First-principles data

According to r2SCAN, orthorhombic KSr2GaO4 in Cmcm, #63 has a mean atomic volume of 16.9 Å³ per atom.
According to r2SCAN, orthorhombic CaRuGa2 in Cmcm, #63 has a mean atomic volume of 19.1 Å³ per atom.
At the r2SCAN level, Sc2Pd9Bi in P4/mmm shows a mean atomic volume of 16.2 Å³ per atom.
According to r2SCAN+rVV10, BaSn2Te3 in P-3m1 has a mean atomic volume of 35.6 Å³ per atom.
According to r2SCAN, rhombohedral Y2ScFe9 in R-3m, #166 has a mean atomic volume of 15.3 Å³ per atom.
According to r2SCAN, tetragonal La4Ga2N in I4/mmm, #139 has a mean atomic volume of 28.2 Å³ per atom.
At the r2SCAN level, orthorhombic SrMg2In3 in Cmcm, #63 shows a mean atomic volume of 27.7 Å³ per atom.
At the r2SCAN level, monoclinic LiSr2RuO6 in P2_1/c, #14 shows a mean atomic volume of 11.9 Å³ per atom.
At the r2SCAN+rVV10 level, tetragonal Sr2MgAg3Sb4 in P-4m2, #115 shows a mean atomic volume of 26.4 Å³ per atom.
According to r2SCAN+U, lammerite (Cu3(AsO4)2) in P2_1/c, #14 has a mean atomic volume of 11.2 Å³ per atom. In experiments on it, the volume is 11.37 Å³/atom (diffraction).
At the r2SCAN level, hexagonal FeAm4OS6 in P6_3mc, #186 shows a mean atomic volume of 20.4 Å³ per atom.
According to r2SCAN, orthorhombic Hf4GaC2 in Cmcm, #63 has a mean atomic volume of 15.7 Å³ per atom.
According to r2SCAN+rVV10, hexagonal Tl5Ca3Br12 in P-62m, #189 has a mean atomic volume of 32.2 Å³ per atom.
According to r2SCAN, Fe2Rh3Pd2 in Cmmm has a mean atomic volume of 14.0 Å³ per atom.
At the r2SCAN+U level, monoclinic TlCuAsO4 in C2/c, #15 shows a mean atomic volume of 16.1 Å³ per atom.
According to r2SCAN, tetragonal Y2Ir4ZnGa3 in P-4m2, #115 has a mean atomic volume of 17.9 Å³ per atom.
At the r2SCAN+rVV10 level, monoclinic Cs2Cu2GeBr6 in C2/m, #12 shows a mean atomic volume of 31.5 Å³ per atom.
According to r2SCAN, LaCrAl4 in Pmma has a mean atomic volume of 19.4 Å³ per atom.
According to r2SCAN, tetragonal LaMgAuGe2 in I-4m2, #119 has a mean atomic volume of 21.2 Å³ per atom.
At the r2SCAN level, cubic Ga3Ge in Pm-3m, #221 shows a mean atomic volume of 18.2 Å³ per atom.
According to r2SCAN+U, rhombohedral AlNpO3 in R-3c, #167 has a mean atomic volume of 10.6 Å³ per atom.
According to r2SCAN, tetragonal LaScGe in I4/mmm, #139 has a mean atomic volume of 26.1 Å³ per atom.
According to r2SCAN, hexagonal CrFeIr6 in P-6m2, #187 has a mean atomic volume of 13.7 Å³ per atom.
According to r2SCAN, tetragonal TiNi3Zn2 in P4/mmm, #123 has a mean atomic volume of 12.1 Å³ per atom.